Simulation summary

We ran DFT (PBEsol) on In₂ScAlO₆ (#123) (lattice fixed to that of La₂ScAlO₆) and found that its mean distance to the nearest neighbour is 2.059 Å and its mean distance from the In site to its 12 nearest neighbours is 2.758 Å.
We ran Buckingham (force field) on rutile TiO2 (P42/mnm) (-0.5% biaxial strain in the (001) plane) and found that its volume is 10.1 Å³ per atom. Experimentally, unstrained TiO2 (P42/mnm) has a volume of 10.38 Å³/atom (diffraction).
We ran EAM (force field) on antifluorite Mg₂Pb (+2% [110] uniaxial strain, lateral dimensions fixed) and found that its lowest optical phonon at the zone centre (negative if imaginary) is 147.8 cm⁻¹.
When Au₂Cu₃NiSn₂ (#6) is calculated with DFT (PBE), the density of states within about 0.2 eV of the Fermi level is 0.403 states/eV per atom.
We ran MACE-MPA-0 (machine-learned potential) on Pb₂NbSnO₆ (#123) (remark: without LO-TO splitting) and found that its highest zone-center phonon frequency is 586 cm⁻¹.
We ran revPBE on LiLaBi₂O₇ (#119) (lattice fixed to that of LiLaNb₂O₇) (remark: doubtful) and found that its density of states within about 0.4 eV of the Fermi level is 0.086 states/eV per atom.
When CeGa3B3 (R3m) is calculated with DFT (r2SCAN) (remark: doubtful: it includes the strain energy of another functional's geometry), the formation energy is 0.06 eV per atom.
We ran DFT (PBEsol) on a sheet of MgCdCl4 (-0.75% biaxial strain in its plane) and found that its electron affinity is 3.54 eV.
When rocksalt YN is calculated with DFT-LDA, the volume is 14.0 Å³ per atom. In experiments on it, the volume is 14.50 Å³/atom (diffraction).
We ran DFT (PBE) on MgSnZn₂O₄ (#111) (uniaxial strain ∥ [001]: -1.6%) and found that its energy relative to the unstrained cell is 0.618 meV/atom.
When SbB₃N₄ (#25) is calculated with PBE+D3(BJ), the volume is 13.1 Å³ per atom.
We ran WC on pentlandite Co₉S₈ and found that its density of states within about 0.4 eV of the Fermi level is 0.413 states/eV per atom.
When alpha-WO₃ (#129) (-3% biaxial strain parallel to (110), zero out-of-plane strain) is calculated with SevenNet-l3i5 (machine-learned potential), the energy relative to the unstrained cell is 48.43 meV/atom and the mean in-plane stress, positive in tension is -19.98 GPa.
We ran PBE+D3(BJ) on kesterite Cu₂ZnSnS₄ (+2% biaxial strain parallel to (001), zero out-of-plane strain) and found that its energy relative to the unstrained cell is 7.441 meV/atom and its mean in-plane stress, positive in tension is 3.084 GPa.
When Zn₂Al₂O₅ (#194) (at 4 GPa) is calculated with DFT (r2SCAN), the mean electron effective mass is 0.34 electron masses.
We ran MACE-MPA-0 (machine-learned potential) on Ti₄In₂CO (#164) (biaxial ε∥ = -1%, (0001) plane) and found that its volume is 14.7 Å³ per atom.
When Ag3CuIn8 (C222) (-2.4% uniaxial strain along [100]) is calculated with PET-OMat-S (machine-learned potential) (remark: doubtful: it relaxed to a cell whose proportions differ from the given one's by over 8%), the energy relative to the unstrained cell is 0.998 meV/atom and the uniaxial stress, positive in tension is -0.495 GPa.
We ran DFT-LDA on ZrNb₅N₆ (#155) (biaxial ε∥ = +4.5%, (10-10) plane) (remark: doubtful: the average over energy may be far from the value at the Fermi level itself, and can even change the other way) and found that its density of states within about 0.4 eV of the Fermi level is 0.298 states/eV per atom.
When ScPb₂TaS₆ (#225) is calculated with DFT (PBE), the density is 5.860 g/cm³, the mean distance to the nearest neighbour is 2.632 Å, the lattice constant a is 9.809 Å and the mean distance from the S site to its 2 nearest neighbours is 2.452 Å.
When RuCuAl₂ (#123) is calculated with DFT (PBE), the density of states within about 0.2 eV of the Fermi level is 0.298 states/eV per atom and the mean Fermi velocity is 6.666 10⁵ m/s.
We ran DFT (PBE) on cubic Laves phase NbCo₂ and found that its density of states within about 0.2 eV of the Fermi level is 1.647 states/eV per atom.
When Pb₂TiSnO₆ (#99) is calculated with DFT (PBEsol), the formation energy is -1.94 eV per atom.
When CuPt-ordered GaAlAs2 (R3m) (-2.25% uniaxial strain along [0001]) is calculated with SevenNet-l3i5 (machine-learned potential), the volume is 23.5 Å³ per atom.
When Ga₂PAs (#156) (biaxial ε∥ = +1.5%, (0001) plane) is calculated with HSE06@PBE, the calculated smallest direct gap is 1.567 eV. As measured, GaP0.5As0.5 (alloy, F-43m) has a smallest direct gap of 2.04 eV (polycrystal, 1e+17 carriers per cm³, 300 K, electroreflectance).